formula & space group & case & functional & volume [A^3/atom] & experimental value \\
\hline
trigonal CaMg$_2$Sb$_2$ & P-3m1 & +2.4% [1-100] uniaxial strain & PBE & 29 & unstrained CaMg2Sb2 (P-3m1): volume 28.51 Å³/atom (diffraction) \\
HfTaSe4 & C2/m & -2% biaxial strain in the (001) plane & PBE+D3(BJ) & 22 & - \\
Ga2NP & Amm2 & - & r2SCAN+rVV10 & 18 & - \\
rhombohedral In$_4$GaP$_3$Sb$_2$ & R3m & - & PBEsol & 28 & - \\
rock salt ScN & Fm-3m & under 20 GPa & LDA & 10 & ScN (Fm-3m) at ambient pressure: volume 11.39 Å³/atom (diffraction) \\
cubic CoAg & Pm-3m & - & EAM (force field) & 14 & - \\
SnReSe2Te2 & Pm & at 1.5 GPa & rev-vdW-DF2 & 25 & - \\
MgCdZn3O5 & R3m & -3% biaxial strain in the (10-10) plane & SevenNet-l3i5+D3(BJ) (machine-learned potential) & 13 & - \\
orthorhombic HfZrTiN$_3$ & Imm2 & - & PBEsol & 11 & - \\
Zn2SbI & P3m1 & - & LDA & 30 & - \\
tetragonal PbSn$_4$S$_5$ & I4/mmm & (001) biaxial strain, ε = +1.5% & r²SCAN & 26 & - \\
monoclinic AgAlTe$_2$ & Pm & - & PET-OMat-S (machine-learned potential) & 28 & AgAlTe2 (I-42d): volume 29.31 Å³/atom (diffraction) \\
orthorhombic HfGeSi$_2$O$_8$ & Imm2 & under 5 GPa & SevenNet-l3i5 (machine-learned potential) & 9 & - \\
beta-Ga2Se3 & Cc & - & PET-MAD-S 1.6 (machine-learned potential) & 25 & volume 24.56 Å³/atom (diffraction) \\
monoclinic SnWO$_5$ & Cc & - & r²SCAN & 12 & - \\
orthorhombic Cd$_2$WC$_2$ & Imm2 & - & PBEsol & 18 & - \\
trigonal Pb$_5$C$_3$Ge$_2$ & P3m1 & under 4.5 GPa & MACE-MPA-0 (machine-learned potential) & 22 & - \\
tetragonal Ag$_2$Li$_3$F$_5$ & I4/mmm & under 6 GPa & LDA & 9 & - \\
tetragonal Cd$_2$ZnTe$_3$ & I-4m2 & under 3 GPa & PBEsol & 30 & - \\
LaBiSc2O6 & R32 & - & MACE-MPA-0 (machine-learned potential) & 14 & - \\
In4As3N & P-43m & - & GFN1-xTB (tight binding) & 25 & - \\
cubic Pt & Fm-3m & (001) biaxial strain, ε = +1.6% & GFN1-xTB (tight binding) & 17 & unstrained Pt (Fm-3m): volume 15.08 Å³/atom (diffraction) \\
CaAgNiP2 & I-4m2 & - & PBEsol & 16 & - \\
tetragonal CdHgTe$_2$ & P-4m2 & - & PBE+D3 & 34 & - \\